Computed values

r²SCAN gives TaVSi6C8 (space group Pm, no. 6) (uniaxial strain ε = +1.5% along [100]) a reflectance R at λ = 589 nm of 29.43 %, a refractive index at 589 nm of 3.311, an extinction coefficient at 589 nm of 0.426, a refractive index at 193 nm of 2.917 and an extinction coefficient at 193 nm of 1.445. HSE06 predicts that Ca2YTe3 (space group P-3m1, no. 164) (remark: without LO-TO splitting) has a highest-frequency Γ mode without LO–TO splitting of 212 1/cm. HSE12s predicts that Ta2W3Mo2 (space group R-3m, no. 166) (-2% (0001) biaxial strain) has a DOS within ~0.2 eV of EF of 0.254 states/eV per atom, a strain-induced change in total energy of 17.30 meV/atom and an average in-plane stress (σxx + σyy)/2 (tensile > 0) of -8.476 GPa. PET-OMat-S (machine-learned potential) predicts that Mn2AuCuN (space group P4/mmm, no. 123) has a V/N of 12.4 Å3/atom. In the lab, Ba2BiTaO6 (R-3) shows a band gap of 3.2 eV (film, 40 nm, optical absorption). HSE06 gives rhombohedral double perovskite Ba2BiTaO6 ([1-100]–[0001] shear strain: +3.6%) a computed smallest direct gap of 3.628 eV, a strain-induced change in total energy of 2.423 meV/atom and a shearing stress of 1.733 GPa. GGA-PBEsol gives Rh6PdCu (space group C2/m, no. 12) (+1.5% (001) biaxial strain) a V/N of 13.6 Å3/atom. In experiments on CuTlS2 (I-42d), the volume is 21.87 Å³/atom (diffraction). B3LYP predicts that CuTlS2 (space group P-4m2, no. 115) has a V/N of 23.6 Å3/atom. HSE06 gives TiFe2In (space group P4/mmm, no. 123) (remark: doubtful) a total magnetic moment per atom of 0.78 μB/atom. r²SCAN gives BaCaSn2O6 (space group Amm2, no. 38) a formation enthalpy of -2.44 eV per atom. PET-MAD-S 1.6+D3(BJ) (machine-learned potential) gives CsKTl2Se4 (space group I4) a transverse sound velocity vt of the polycrystalline aggregate of 1.424 km s⁻¹ and a θD from elastic constants of 149.5 K. PET-MAD-S 1.6+D3(BJ) (machine-learned potential) predicts that tetrafluorobenzene (C6H2F4) (space group P2_1/c, no. 14) has a formation enthalpy of -0.69 eV per atom. r²SCAN predicts that Ag8Tl (space group I4/mmm, no. 139) has a V/N of 18.1 Å3/atom.